VHoO$_4$ (I4$_1$/amd, No. 141) by r2SCAN meta-GGA => density 5.92 g/cm³, energy above competing phases -195 meV/atom
SnClF$_3$ (I4mm, No. 107) by rev-vdW-DF2 => net magnetic moment 0.0 μB/atom
Ti3InN (Pm-3m) by r2SCAN meta-GGA => largest atomic moment 0.38 μB, magnetisation 0.00 T, size of the spin polarisation at Fermi level 0.0 %, lead of parallel spins over the best other order -14.4 meV per magnetic atom
Ni$_2$SrLi$_2$P$_2$ (R$\bar{3}$m, No. 166) by r2SCAN meta-GGA (remark: the magnetic order is undecided) => net magnetic moment 0.1 μB/atom
USrBa$_2$O$_6$ (R$\bar{3}$, No. 148), gap: HSE06, wavelength: 589, thickness: 500 by PBEsol with independent particles and HSE06's gap => electronic permittivity by independent particles 4.02
inverse perovskite InSc$_3$N by r2SCAN meta-GGA => density 4.95 g/cm³, energy above competing phases -113 meV/atom, cohesive energy 5.13 eV/atom, states at Fermi level 0.47 per eV per atom
MgS$_2$C$_2$N$_2$ (P2$_1$/c, No. 14) by r2SCAN meta-GGA (remark: without LO-TO splitting) => highest zone-center phonon frequency 2123 cm-1
NiRhP (P-62m) by r2SCAN meta-GGA => volume 12 Å³/atom
LuCuSe2 (P2/m) by r2SCAN meta-GGA => formation energy -1.4 eV/atom
HfKS$_2$ (R$\bar{3}$m, No. 166) by GGA-PBE => density 5.25 g/cm³, energy above competing phases 33 meV/atom, cohesive energy 4.82 eV/atom, states at Fermi level 0.36 per eV per atom
CuHf$_2$ (I4/mcm, No. 140) by r2SCAN meta-GGA => net magnetic moment 0.0 μB/atom
ThOSe (P4/nmm, No. 129) by HSE06 hybrid DFT => formation energy -3.1 eV/atom
MgPbSrS$_4$ (I$\bar{4}$, No. 82) by r2SCAN meta-GGA => net magnetic moment 0.0 μB/atom
delafossite AgScO2 (R-3m) by HSE06 hybrid DFT => calculated band gap 3.5 eV; vs lab value: optical gap = 3.8 eV (powder, diffuse reflectance)
ScTlTe$_2$ (R$\bar{3}$m, No. 166), temperature: 600, bands: hse06 by Boltzmann transport with scattering in proportion to the density of states (r²SCAN's bands fitted to HSE06's, with spin-orbit coupling) => Seebeck coefficient without doping at 600 K, with scattering in proportion to the density of states 266 μV/K
KNO$_2$ (Cm, No. 8) by r²SCAN+rVV10 => density 2.05 g/cm³, energy above competing phases 31 meV/atom, cohesive energy 3.87 eV/atom; vs lab value: density = 1.915 g/cm³ (monoclinic)
Hg2ICl (I4mm) by HSE06 hybrid DFT => calculated least direct gap 3.38 eV
ordered KGa$_{0.75}$Al$_{0.25}$SiO$_4$ (I$\bar{4}$, No. 82) by GGA-PBEsol => density 2.96 g/cm³
CaGa3 (Pm-3m) by r2SCAN meta-GGA => volume 20 Å³/atom
BeYBr (P$\bar{3}$m1, No. 164) by r²SCAN+rVV10 => formation energy -1.0 eV/atom
Pd$_2$Li$_2$O$_3$ (Immm, No. 71) by r2SCAN meta-GGA => calculated band gap 0.1 eV
NaN$_3$ (R$\bar{3}$m, No. 166) by r2SCAN meta-GGA => electronic permittivity 2.27, lowest optical vibration 124 cm⁻¹, highest vibration at Γ, with the longitudinal shift 2273 cm⁻¹, frequency of Na in step with its own copies 186 cm⁻¹; vs lab value: electronic permittivity = 2.2
zinc-blende BeS by GGA-PBEsol => mean linear thermal expansion at 300 K in the full quasi-harmonic approximation by PBEsol 6.3 10⁻⁶/K, share of the other modes' expansion at 300 K that stiffening modes cancel, by PBEsol 2 %
double perovskite TaAlSr$_2$O$_6$ by HSE06 hybrid DFT => calculated least direct gap 5.23 eV, calculated band gap with spin-orbit coupling 5.13 eV